Calculated properties

We ran TM on GaAl3P2Sb2 (space group Pm) and found that its computed bandgap is 0.89 eV.

We ran BEEF-vdW on Al2C (space group P-3m1) (remark: without LO-TO splitting) and found that its highest-frequency Γ mode without LO–TO splitting is 590 cm^-1.

When tetradymite-type Sb2SeTe2 (+4.5% shear, axes [1-100] and [0001]) is calculated with r2SCAN+D3(BJ), the lowest zone-center optical phonon frequency (negative if imaginary) is 42.86 cm^-1.

When MoTi5N6 (space group P-3m1) is calculated with DFT (PBEsol), the computed bandgap is 0.00 eV.

When Ru3Nb2HfN6 (space group P312) is calculated with HSE06 hybrid DFT, the computed bandgap is 0.00 eV.

We ran WC on HfYB4 (space group P6/mmm) (superlattice with a 1 + 1 repeat) and found that its cell volume per atom is 10.7 Å³/atom.

When GaCuMo4 (space group I422) (at the lattice parameters of Ta4CuGa) is calculated with r2SCAN meta-GGA, the electronic density of states near the Fermi level (within about 0.2 eV) is 0.615 states/eV per atom, the direction-averaged Drude plasma frequency is 2.635 eV, the in-plane Drude plasma frequency is 2.452 eV, the free-carrier plasma energy in the c direction is 2.966 eV, the product of resistivity and electron mean free path, averaged over directions is 23.01 10⁻¹⁶ Ω m² and the ρλ figure of merit for basal-plane transport is 25.01 10⁻¹⁶ Ω m².

When GaCoZnSc (space group F-43m) is calculated with SevenNet-0 (machine-learned potential), the formation energy per atom is -0.36 eV/atom.

When ordered In0.5Al0.5Ge (space group P4/mmm) (at the lattice parameters of InAlSn2) is calculated with SCAN, the electronic density of states near the Fermi level (within about 0.2 eV) is 0.451 states/eV per atom and the average electron speed at the Fermi level is 9.059 10⁵ m/s.

When ordered MgSe0.5Te0.5 (space group P4/mmm) is calculated with r2SCAN meta-GGA, the cell volume per atom is 23.5 Å³/atom.

We ran PBEsol+SOC on MoHfFeAl (space group P4mm) and found that its magnetization M is 0.26 μ_B/atom.

We ran vdW-DF-C09 on CuSiO3 (space group Pmma) (+1% equibiaxial strain in (001)) (remark: not the ground state) and found that its computed bandgap is 0.00 eV. Measurements on unstrained CuSiO3 (dehydrated dioptase, R-3) find a band gap of 3.52 eV (powder, 300 K, UV-VIS reflectance).

We ran DFT (PBEsol) on Al3In2P2As3 (space group R3m) and found that its cell volume per atom is 23.9 Å³/atom.

We ran PET-OMAD-S (machine-learned potential) on YO2 (space group P-1) and found that its cell volume per atom is 13.1 Å³/atom. Experimentally, YO2 (P21/c) has a volume of 17.16 Å³/atom (diffraction).

When In2Ni2LaB (space group P4/mmm) is calculated with DFT (PBEsol), the elastic modulus C33 is 159.5 GPa, the elastic modulus C44 is 74.71 GPa, the Poisson's ratio (Voigt–Reuss–Hill average) is 0.280, the longitudinal acoustic velocity (polycrystalline average) is 4.862 km/s, the transverse sound velocity vt of the polycrystalline aggregate is 2.688 km/s and the Debye temperature derived from elastic moduli is 346.3 K.

We ran MACE-MPA-0 (machine-learned potential) on AuBO2 (space group I-42d) (remark: without LO-TO splitting) and found that its highest-frequency Γ mode without LO–TO splitting is 859 cm^-1.